First-principles data

According to r²SCAN+D4+SOC, orthorhombic Mg₂Hg₂STe₃ in Pmm2 has a hole effective mass (harmonic mean over directions) of 0.207 m0.
According to SevenNet-0+D3(BJ) (machine-learned potential), rhombohedral AlGaSnI₆ in R3 has a bulk modulus B_0 of 13 GPa.
According to PET-MAD-S 1.6 (machine-learned potential), tetragonal CaAgCuSi₂ in I-4m2 (at 4.5 gigapascals) has a frequency of the lowest Γ-point optical mode (negative values denote imaginary frequencies) of 112.6 cm⁻¹.
At the HISS level, rhombohedral Ba₂LaRuO₆ in R-3 ((0001) in-plane biaxial strain of -1.5%) (remark: not the ground state) shows a volume of 15.2 Å^3/atom. Experimentally, unstrained Ba2LaRuO6 (P-1) has a volume of 15.59 Å³/atom (diffraction).
According to DFT (PBEsol), NbRu2Pt in P4/mmm has an elastic stiffness constant C13 of 228.4 GPa, an elastic stiffness constant C33 of 434.9 GPa, an elastic stiffness constant C44 of 227.4 GPa, an unscreened plasma energy averaged over polarisation directions of 6.021 eV, a basal-plane Drude plasma energy ħω_p of 6.262 eV and a c-axis Drude plasma frequency of 5.508 eV.
According to DFT (PBEsol), SrNbNO2 in I4cm (+1% uniaxial strain along [110], other dimensions held) has a frequency of the lowest Γ-point optical mode (negative values denote imaginary frequencies) of 77.77 cm⁻¹.
At the DFT (r2SCAN) level, cubic HfRuCoGa in F-43m shows a formation energy of -0.55 eV atom⁻¹.
At the DFT (r2SCAN) level, monoclinic Ca₃LaCd₄Si₄ in C2/m shows a formation energy of -0.43 eV atom⁻¹.
At the DFT-LDA level, MgCo2P2 in I4/mmm shows a volume of 12.2 Å^3/atom.
At the DFT (r2SCAN) level, Föppl-structure lithium peroxide ((11-20) in-plane biaxial strain of -1%) shows an a-axis lattice constant of 3.092 Å, a c-axis lattice parameter of 7.519 Å, a crystal density of 2.431 g/cm3, a mean nearest-neighbour distance of 1.772 Å, a shortest O–neighbor distance in the first coordination shell of 1.526 Å and a longest O–X distance (X = first-shell neighbor) of 1.526 Å. Experimentally, unstrained LiO (P63/mmc) has a density of 2.31 g/cm³. Experimentally, unstrained LiO (P63/mmc) has a = 3.164, c = 7.724 Å (diffraction).
At the DFT (PBEsol) level, rhombohedral In₄BAs₅ in R3m (remark: without LO-TO splitting) shows a highest phonon wavenumber at q = 0 (without LO–TO splitting) of 596 cm⁻¹.
At the hybrid DFT (HSE06) level, η-AuSn₄ in Ccce shows a volume of 25.4 Å^3/atom. Experiment gives AuSn4 (Aea2) a volume of 24.84 Å³/atom (diffraction).
At the DFT (PBEsol) level, monoclinic Pt₅In in C2/m shows a volume of 15.7 Å^3/atom.
At the hybrid DFT (HSE06) level, trigonal Nb₂Ru in P-3m1 shows a frequency of the lowest Γ-point optical mode (negative values denote imaginary frequencies) of 183.7 cm⁻¹.
At the LAK level, orthorhombic In₃Al₂P₂As₃ in Imm2 shows an electron band mass of 0.12 m0.
At the r²SCAN+D4 level, tetragonal RbK₄CuO₂Se in P4/mmm shows an ε_s of 7.3.